- In2SeS (Pm): PBE+D3(BJ) V/N 27.8 Å³/atom
- Na3PS2Se2 (P21): PBEsol mean P–neighbor distance (4 nearest neighbors) 2.148 Å
- hcp indium (P63/mmc), cadmium substitutional, 6.25% Cd-doped: r²SCAN+D4 N(E) within ~0.4 eV of E_F 0.415 states/eV per atom
- Ru2GeSi (P21): PBEsol bulk modulus 212 GPa
- 1T-PtSeS: PBE+D3(BJ) V/N 18.4 Å³/atom
- Cu2O (Pn-3m), P substituting for O, 1 in 8: r²SCAN+D3(BJ) largest local magnetic moment (spin contribution) 0.059 Bohr magnetons
- sphalerite-type cadmium telluride, bismuth substitutional on tellurium, on 1 of 16 sublattice sites: r2SCAN largest local magnetic moment (spin contribution) 0.180 Bohr magnetons
- alpha-tellurium dioxide, (001) slab, 5.6-Å-thick slab: CHGNet 0.3.0 (machine-learned potential) surface energy γ 0.45 J/m2
- β-bismuth arsenate, (001) slab, 8.9-Å-thick slab: PBE surface energy γ 0.43 J/m2
- InBP2 (R3m), (11-20) slab, 5.5-Å-thick slab: PBE mean NN distance 2.087 Å, vertical distance between the film's topmost and bottommost nuclei 4.372 Å, closest atom–atom distance 1.912 Å
- C16 Zr2Ni, (101) slab, 10.2-Å-thick slab: r2SCAN N(E) within ~0.2 eV of E_F 1.070 states/eV per atom
- Ba2Si (Fm-3m), (111) surface, 9.3 Å film: PBEsol (remark: doubtful: it includes the strain energy of another functional's geometry) surface energy γ 0.38 J/m2
- Al2SeS (P-6m2), neutral Al vacancy (next to 1 Al and 3 S), under +1.5% of biaxial strain in the (0001) plane (on the ordered crystal's own axes), 32-atom cell, from the pure elements: SCAN (remark: doubtful: it includes the strain energy of another functional's geometry) energy of formation 3.05 eV
- Th2Ag, thin film exposing the (101) face, approximately 9 Å thick, with Zn on the outermost Ag sites: PBEsol WF 3.38 eV
- InGaSe2, lead substitutional on indium in a sheet, on 1 of 9 sublattice sites: r²SCAN+rVV10 largest local magnetic moment (spin contribution) 0.163 Bohr magnetons
- Cs2GeCS (P-6m2), (11-20) slab, 3.6-Å-thick slab: PBEsol surface energy γ 0.10 J/m2
- Sn3Se2S4 (P-1): MACE-MPA-0+D3(BJ) (machine-learned potential) (remark: without LO-TO splitting) highest-frequency Γ mode without LO–TO splitting 301 cm⁻¹
- Hf5TiMo2N4 (C2): PET-OMAD-S (machine-learned potential) polycrystalline transverse sound velocity 2.812 km/s, Debye temperature derived from elastic moduli 388.1 K
- Pb2SeTe (C2/m), (100) surface, 7.2 Å film: PBEsol E_vac − E_VBM 4.15 eV
- monoclinic AlGaO3: PBE calculated band gap E_g 3.12 eV [measured: AlGaO3 (alloy, R-3c): band gap 6.45 eV (film, XPS energy-loss onset)]
- Hf3MoW2N6 (P-62m): vdW-DF-C09 calculated band gap E_g 0.00 eV
- NaLi4ReO6 (C2): PBEsol (remark: doubtful) hole effective mass (harmonic mean over directions) 2.648 mₑ
- Ge2SeTe (P3m1): r2SCAN a-axis length 4.058 Å, cell parameter along the c axis 21.63 Å
- AlN (Cmc21), under +3% of biaxial strain in the (10-10) plane: HSE06 calculated largest spacing between adjacent energy levels near the Fermi level 5.129 eV, calculated gap between the highest occupied and lowest unoccupied levels 5.129 eV [measured: unstrained AlN (wurtzite, P63mc): band gap 6.3 eV (298 K)]
- zinc selenide (P4/nmm), two-dimensional crystal, 1L: LDA conduction band minimum below the vacuum level 3.95 eV [measured: ZnSe (cubic, F-43m): electron affinity 4.09 eV]
- ScVC2 (R-3m), (10-10) slab, 3.5-Å-thick slab: PBE N(E) within ~0.2 eV of E_F 0.681 states/eV per atom
- Al2PSb (Cm), (010) slab, 10.4-Å-thick slab: PBE calculated band gap E_g 0.75 eV
- SnGeSe4 (P2/m), two-dimensional crystal, 2-layer: PBE+D3(BJ) conduction band minimum below the vacuum level 5.44 eV
- Ge2Sb2Se5, two-dimensional crystal: PBEsol conduction band minimum below the vacuum level 4.71 eV
- AuPS4 (I-4), (100) surface, 6.6 Å film: PBEsol conduction band minimum below the vacuum level 4.97 eV
- Cd2SSe (P3m1): PBEsol calculated largest spacing between adjacent energy levels near the Fermi level 0.627 eV, calculated gap between the highest occupied and lowest unoccupied levels 0.627 eV
- Ca3PI3 (Pm-3m): HSE06 calculated largest spacing between adjacent energy levels near the Fermi level 2.153 eV, calculated gap between the highest occupied and lowest unoccupied levels 2.153 eV